Calculated properties

TiSiC₂ in R3m, (0001) plane strained biaxially by +1% by PBEsol (remark: doubtful) => static dielectric constant κ 20.8
Ba₂PdLi in R3m, using the Ba₂NiLi cell parameters by HSE06 (remark: doubtful: differences from other cells or methods may come from unequal k-meshes, smearings or other settings) => lowest Γ-point phonon frequency excluding acoustic modes (imaginary reported as negative) 46.24 cm^-1
Ba₂RuRhSn₂ in P4̄m2 by PBEsol => ΔH_f -0.46 eV/atom
SrPtO₃ in Imma, (100) biaxial strain, ε_∥ = +2%, ε_⊥ = 0 by MACE-MPA-0 (machine-learned potential) => strain-induced change in total energy 10.61 meV/atom, avg. in-plane stress (+ = tension) 6.214 GPa
Pd₅CdSe in P4/mmm by r2SCAN => D_calc 10.47 g cm⁻³, avg. NN distance r_NN 2.620 Å, lattice constant a 4.026 Å, c-axis length 7.078 Å, mean distance d_avg of the 12 nearest atoms from the Cd site 2.843 Å; vs expt.: a = 4.006, c = 7.005 Å (powder XRD)
RbKScF₅ in Pmmm by PBEsol (remark: without LO-TO splitting) => highest Γ-point phonon frequency 523 cm^-1
MoSnO₄ in P2₁3 by r2SCAN => lowest Γ-point phonon frequency excluding acoustic modes (imaginary reported as negative) 52.45 cm^-1, orientationally averaged electronic relative permittivity ε_r,∞ 4.339, static refractive index n(0) averaged over directions 2.083, birefringence (n_e − n_o) 0.000
ordered Zr₀.₅Ti₀.₅V₅ in C2/m by HSE06 => ΔH_f 0.11 eV/atom
ZrNiSi2 in P4/nmm by PET-OMAD-S (machine-learned potential) (remark: without LO-TO splitting) => highest Γ-point phonon frequency 386 cm^-1
SnGeSb2Se5 in R3m by HSE06 => computed minimum direct band gap 0.204 eV
InAl4PSb4 in I-4 by PBEsol => orientationally averaged effective hole mass (harmonic average) 0.200 m₀, G_H 29.62 GPa, VRH Young's modulus 75.70 GPa, elastic constant C11 90.13 GPa, elastic constant C12 36.86 GPa
Ti₅Cu₃ in Im3̄m by TM (remark: doubtful: it includes the strain energy of another functional's geometry) => ΔH_f 0.05 eV/atom
Rh₃PtAl₄ in Pmmm, P = 3 GPa by HSE06 => lowest Γ-point phonon frequency excluding acoustic modes (imaginary reported as negative) 100.1 cm^-1
TaVIr₂ in I4̄m2 by WC => electronic DOS in a window of about ±0.2 eV centered on the Fermi energy 0.869 states/eV per atom, average electron speed at the Fermi level 3.443 10⁵ m/s
RbBr₂ in C2/m by HSE06 => computed energy gap 3.33 eV
CaPtO₃ in Cmcm by r2SCAN => lowest Γ-point phonon frequency excluding acoustic modes (imaginary reported as negative) 107.0 cm^-1, lattice thermal conductivity at 300 K, averaged over x, y and z 27.28 W m-1 K-1, orientation-averaged phonon thermal conductivity at 300 K for isotopically pure material 27.77 W m-1 K-1
Mo₂RhCo in Pmmm, +1.2% uniaxial strain parallel to [001] by SCAN+rVV10 => electronic DOS in a window of about ±0.2 eV centered on the Fermi energy 0.555 states/eV per atom, average electron speed at the Fermi level 5.235 10⁵ m/s
Ti2ZnN in P63/mmc, -1% biaxial strain in the (0001) plane by r2SCAN+rVV10 => V/N 12.7 A^3/atom
AlTaO₄ in Cmmm by HISS => computed energy gap 4.41 eV
SrNiRuGe2 in I-4m2, -3% biaxial strain in the (001) plane by r2SCAN => lattice strain Δd/d_0 of the (001) planes 4.867 %
Cd2SiO4 in I-42d by r2SCAN => lowest Γ-point phonon frequency excluding acoustic modes (imaginary reported as negative) 68.11 cm^-1
Mg₂LaAs₂ in P3̄m1 by PET-OMAD-S (machine-learned potential) => G_H 32.38 GPa, VRH Young's modulus 81.89 GPa, elastic constant C11 99.92 GPa, elastic constant C12 28.29 GPa, elastic constant C13 44.23 GPa, elastic constant C33 88.15 GPa
NbAg₂Cu in P4/mmm, using the NbRu₂Cu cell parameters by PBEsol => computed energy gap 0.00 eV
AlTiPt6 in P4/mmm by PBEsol => V/N 14.7 A^3/atom